Calculated properties

Mg2S2SeZn [Cmc21, #36]
functional: DD-RSH-CAM with spin-orbit coupling
computed bandgap: 4.62 eV

diamond-cubic Ge
functional: r2SCAN meta-GGA
total (electronic + ionic) dielectric constant: 17.5
lab value: static permittivity 16 (cubic, 298 K)

niobium boride Nb3B4 [Immm, #71]
functional: r2SCAN meta-GGA
E_form: -0.84 eV per atom

Ta5Mo intermetallic [P4/mmm, #123], (102) face
functional: r2SCAN meta-GGA
γ_surf: 2.82 J m⁻²

BaDy2CoO5 [Immm]
functional: PBEsol+DMFT at 600 K with no U on the anions
remark: 4f levels left out
threshold energy hν for an absorption coefficient of 5 per μm (insulator, DMFT): 3.6 eV
DMFT absorption coefficient at 633 nm: 0.4 per μm
R(633 nm) from DMFT: 15 %
paramagnetic band gap in the DMFT optical calculation: 1.2 eV
DMFT solar absorptance of an insulating film 200 nm thick: 10 %

mercury zinc telluride Hg2ZnTe3 [Imm2, #44], (130) face
functional: r2SCAN+rVV10
γ_surf: 0.32 J m⁻²

cesium tin iodide Cs3Sn2I7 [I4/mmm, #139]
functional: r2SCAN+rVV10
computed bandgap: 0.87 eV

strontium bismuth oxide SrBi2O6 [P-31m, #162]
functional: a model fitted to full electron-phonon transport (PBEsol, on bands fitted to HSE06's)
maximum n-type power factor (direction-averaged, from a model fitted to full matrix elements): 2.4 μW/(cm K²)

FeSi-type OsSi [P213, #198]
functional: HSE06 hybrid DFT
phonon thermal conductivity along a at 300 K from the BTE with HSE06 force constants: 21.24 W/m·K
κ_lat along the b axis at 300 K from the phonon Boltzmann equation in HSE06: 21.24 W/m·K
component of the lattice thermal conductivity tensor along c at 300 K (DFT-HSE06, BTE): 21.24 W/m·K
MFP below which phonons contribute 50% of κ_lat at 300 K (HSE06, BTE): 69.8 nm
mean lattice contribution to the thermal conductivity at 300 K with all elements monoisotopic (Boltzmann equation, HSE06): 21.65 W/m·K
Γ_4ph/Γ_total of heat-carrying phonons (HSE06, 300 K): 3.68 %

MgNiBr4 [C2/m]
functional: HSE06 hybrid DFT
computed minimum direct band gap: 3.68 eV
computed E_g (with SOC): 3.61 eV

cubic CZr
functional: r2SCAN meta-GGA
V/N: 13.1 Å³ per atom
lab value: volume 12.98 Å³/atom (298 K, diffraction)

Pd7Ag intermetallic [Fm-3m, #225]
functional: r2SCAN meta-GGA
bulk modulus B: 170 GPa

magnesium gallium tin nitride MgGa2SnN4 [I-42m, #121]
functional: HSE06 hybrid DFT
computed bandgap: 2.44 eV

CdGaSSb [R3m, #160]
functional: r2SCAN+rVV10
E_form: -0.48 eV per atom

SrPdIn2 intermetallic [Cmcm, #63]
functional: optB86b-vdW
V/N: 24.4 Å³ per atom

magnesium cadmium sulfide MgCd3S4 [Pmn21, #31], (120) face
functional: r2SCAN+rVV10
γ_surf: 0.60 J m⁻²